Simulation summary

SCAN run on B2 MgAg in Pm-3m finished: elastic constant C33 = 97.9 GPa, elastic constant C44 = 57.4 GPa, elastic constant C66 = 57.4 GPa [lab value: C44 = 49.4 GPa (beta', single crystal, 200 K)]
r2SCAN0 run on Co2SiO4 in Pnma finished: elastic constant C33 = 326 GPa, elastic constant C44 = 58.9 GPa, elastic constant C66 = 52.0 GPa
r2SCAN+rVV10 run on MnWO4 in P2/c finished: elastic constant C33 = 284 GPa, elastic constant C44 = 69.6 GPa, elastic constant C66 = 43.7 GPa
HSEsol run on NbN in Fm-3m finished: elastic constant C33 = 816 GPa, elastic constant C44 = 92.7 GPa, elastic constant C66 = 92.7 GPa [lab value: C44 = 117 GPa (295 K, neutron scattering)]
optB86b-vdW run on lillianite (Pb3Bi2S6) finished: elastic constant C33 = 92.9 GPa, elastic constant C44 = 5.0 GPa, elastic constant C66 = 39.5 GPa
vdW-DF2 run on CeS in Fm-3m finished: elastic constant C33 = 160 GPa, elastic constant C44 = 25.9 GPa, elastic constant C66 = 25.9 GPa
DFT-LDA run on PrAlO3 in R-3c finished: elastic constant C33 = 432 GPa, elastic constant C44 = 134 GPa, elastic constant C66 = 105 GPa
AM05 run on diamond-cubic Ge in Fd-3m finished: elastic constant C33 = 115 GPa, elastic constant C44 = 60.9 GPa, elastic constant C66 = 60.9 GPa [lab value: C44 = 67.3 GPa (single crystal, 298 K)]
vdW-DF3-opt2 run on orthorhombic lanthanum gallate finished: elastic constant C33 = 299 GPa, elastic constant C44 = 93.3 GPa, elastic constant C66 = 95.6 GPa
r2SCAN meta-GGA run on zircon-type erbium orthovanadate finished: elastic constant C33 = 336 GPa, elastic constant C44 = 51.3 GPa, elastic constant C66 = 21.0 GPa [lab value: C33 = 313 GPa (Brillouin scattering), C44 = 50.1 GPa (Brillouin scattering), C66 = 17.7 GPa (Brillouin scattering)]
optB86b-vdW run on NaCl-type lithium iodide finished: elastic constant C33 = 40.7 GPa, elastic constant C44 = 15.5 GPa, elastic constant C66 = 15.5 GPa [lab value: C44 = 13.5 GPa (rock salt, single crystal)]
HSE06+D3 run on orthorhombic YCu2 in Imma, orthorhombic finished: elastic constant C33 = 139 GPa, elastic constant C44 = 19.5 GPa, elastic constant C66 = 6.0 GPa
AM05 run on face-centered cubic aluminum finished: elastic constant C33 = 128 GPa, elastic constant C44 = 42.6 GPa, elastic constant C66 = 42.6 GPa [lab value: C44 = 28 GPa (fcc, single crystal, 298 K)]
revTPSS run on monoclinic neodymium orthophosphate (NdPO4) in P2_1/c, monoclinic finished: elastic constant C33 = 188 GPa, elastic constant C44 = 53.6 GPa, elastic constant C66 = 53.0 GPa
revPBE+D3 run on alpha-magnesium bismuthide finished: elastic constant C33 = 80.9 GPa, elastic constant C44 = 21.2 GPa, elastic constant C66 = 15.4 GPa
PBE0 run on L12 FeNi3 in Pm-3m finished: elastic constant C33 = 260 GPa, elastic constant C44 = 152 GPa, elastic constant C66 = 152 GPa [lab value: C44 = 123 GPa (rectangular parallelepiped resonance)]
DFT-LDA run on hcp thulium in P6_3/mmc, hexagonal finished: elastic constant C33 = 104 GPa, elastic constant C44 = 31.8 GPa, elastic constant C66 = 32.1 GPa [lab value: C33 = 81.5 GPa (ultrasonic velocities at room temperature), C44 = 28.2 GPa (ultrasonic velocities at room temperature)]
HSEsol run on infinite-layer LaNiO2 finished: elastic constant C33 = 284 GPa, elastic constant C44 = 47.2 GPa, elastic constant C66 = 95.9 GPa
r2SCAN+rVV10 run on cubic sodium bromate (NaBrO3) in P2_13, cubic finished: elastic constant C33 = 70.7 GPa, elastic constant C44 = 17.6 GPa, elastic constant C66 = 17.6 GPa [lab value: C44 = 15 GPa (cubic, single crystal, 298 K)]
revPBE run on TbN in Fm-3m finished: elastic constant C33 = 306 GPa, elastic constant C44 = 117 GPa, elastic constant C66 = 117 GPa
revTPSS run on chromium germanium carbide MAX phase finished: elastic constant C33 = 359 GPa, elastic constant C44 = 124 GPa, elastic constant C66 = 81.4 GPa
vdW-DF2 run on hexagonal Mn3Sn in P6_3/mmc, hexagonal finished: elastic constant C33 = 162 GPa, elastic constant C44 = 25.0 GPa, elastic constant C66 = 46.4 GPa [lab value: C33 = 165.3 GPa (hexagonal kagome, antiferromagnetic, single crystal, 300 K, resonant ultrasound spectroscopy), C44 = 52 GPa (hexagonal kagome, antiferromagnetic, single crystal, 300 K, resonant ultrasound spectroscopy), C66 = 50.8 GPa (hexagonal kagome, antiferromagnetic, single crystal, 300 K, resonant ultrasound spectroscopy)]
HSEsol run on scandium aluminate perovskite in Pnma, orthorhombic finished: elastic constant C33 = 429 GPa, elastic constant C44 = 129 GPa, elastic constant C66 = 175 GPa
revPBE+D3 run on C15 HfV2 finished: elastic constant C33 = 170 GPa, elastic constant C44 = 5.9 GPa, elastic constant C66 = 5.9 GPa [lab value: C44 = 17 GPa (200 K, sound velocity)]